When magnesite (MgCO3) (space group R-3c) (+0.75% biaxial strain in the (0001) plane) is calculated with PBEsol (remark: without LO-TO splitting), the highest phonon wavenumber at q = 0 (without LO–TO splitting) is 1441 1/cm. In the lab, unstrained MgCO3 (R-3c) shows a highest zone-centre phonon of 1446 cm⁻¹ (single crystal, Raman). When RuPtZnAl (space group #216) is calculated with vdW-DF (remark: without LO-TO splitting), the highest phonon wavenumber at q = 0 (without LO–TO splitting) is 277 1/cm.